DFT results

1. Ti₃VC₂N₂ (P4/mmm, No. 123), niobium-for-vanadium substitution (Nb_V), 1 in 4: r²SCAN average DOS within approximately ±0.4 eV of the Fermi level 0.405 states/eV per atom
2. Sc₈BiSbTe₆ (Fmm2, No. 42): r²SCAN density 5.796 g/cc, average nearest-neighbor distance 2.942 Å, cell length a 8.416 Å, lattice constant b 13.61 Å, unit cell dimension c 14.57 Å, average nearest-neighbor distance around Sb (CN = 6) 2.914 Å
3. Ti2Mo2Rh (I4/mmm), Hf substituting for Mo, 1 in 10: MACE-MPA-0 (machine-learned potential) substitution energy E_sub 0.40 eV
4. RhIn₅ (Pmma, No. 51), thallium-for-indium substitution (TlIn) (site 2 of 4), 1 in 20: GGA-PBEsol average DOS within approximately ±0.4 eV of the Fermi level 0.359 states/eV per atom
5. Ru₂Co₂NiAl₅, (112̄0) surface slab, about 8 Å thick (on the ordered crystal's own axes): LDA electron work function 5.04 eV
6. KLiCu2Cl4 (I222), (001) surface, 16.0 Å film: LDA valence band maximum below the vacuum level 5.41 eV
7. Mn₄Fe₃RuNi₄Ga₄ (P4̄3m, No. 215): HSE (remark: doubtful) formation energy referenced to the F4̄3m phases of MnRuNiGa and MnFeNiGa -79.88 meV atom⁻¹
8. Ir₈Cu₂Al₅Ga (Amm2, No. 38): r2SCAN+SOC (remark: doubtful: it includes the strain energy of another functional's geometry) formation energy -0.67 eV per atom
9. RbCuO2 (C2/c), Ba substituting for Rb, 1 in 8: HSE (remark: doubtful: it includes the strain energy of another functional's geometry) substitution energy E_sub -2.65 eV
10. ZnCd₃O₈ (R3̄, No. 148): HSE electron band mass 1.87 m0
11. CaNd₂Ni₄Ga₂ (C2/m, No. 12): GGA-PBEsol density 7.223 g/cc, average nearest-neighbor distance 2.533 Å, cell length a 9.958 Å, lattice constant b 4.114 Å, unit cell dimension c 7.983 Å, β (conventional cell) 98.83 deg
12. K₄CdCl₆ (R3̄c, No. 167), mercury-for-cadmium substitution (HgCd), 1 in 4: GGA-PBEsol substitution energy E_sub 1.52 eV
13. CsCrTe2 (R-3m), (11-20) surface, 8.3 Å film: PBEsol+DMFT largest long-lived d-shell local moment in the paramagnetic state 3.645 μ_B, largest instantaneous d-shell magnetic moment 3.826 μ_B
14. NbVO₅ (Pnma, No. 62), iridium-for-niobium substitution (Ir_Nb), 1 in 4: PBEsol0 (remark: doubtful: the run may have ended in a false, metastable or unconverged electronic or spin state) calculated largest spacing between adjacent energy levels near the Fermi level 0.945 eV, calculated HOMO-LUMO gap 0.000 eV
15. Ba₂Ag₂CoO₂Se₂ (I4/mmm, No. 139): GGA-PBEsol calculated energy band gap 0.00 eV [experiment: band gap 1.49 eV (optical)]
16. Sr₂Au₄ZnAl₃ (C222, No. 21): EV93 average DOS within approximately ±0.4 eV of the Fermi level 0.487 states/eV per atom
17. LaTiO₃ (C2/m, No. 12): GGA-PBEsol cell volume per atom 14.8 Å^3/atom [experiment: LaTiO3 (Pm-3m): volume 12.05 Å³/atom (diffraction)]
18. Ag₂BiSbF₈ (I4/mmm, No. 139): GGA-PBEsol formation energy -1.83 eV per atom
19. Hf10MoWCu4 (Cmmm): LDA (remark: doubtful: it includes the strain energy of another functional's geometry) formation energy referenced to the I4/mmm phases of Hf₅MoCu₂ and Hf₅WCu₂ -3.258 meV atom⁻¹
20. Y3GeC (Cmcm), neutral N interstitial, 30-atom cell: r²SCAN largest displacement of a host atom 0.118 Å
21. Ga2GeO5 (Pnnm), S substituting for O (site 2 of 4), 1 in 20: HSE substitution energy E_sub 3.41 eV
22. Cd₄ZnSeTe₄ (Cm, No. 8), neutral missing cadmium atom (VCd) (site 2 of 4), 30-atom cell: LDA calculated largest spacing between adjacent energy levels near the Fermi level 0.733 eV, calculated HOMO-LUMO gap 0.000 eV
23. Au4Sn2Bi3 (C2/m), (010) surface, 8.4 Å film: r²SCAN average nearest-neighbor distance 2.784 Å, separation of the film's two opposite outermost atomic planes 6.797 Å, minimum atomic pair distance r_min 2.738 Å
24. La₂Pd₅Ge₂ (P4/mmm, No. 123), neutral germanium-on-palladium antisite defect (GePd) (14-fold site), 36-atom cell, from the pure elements: r²SCAN energy of formation 0.80 eV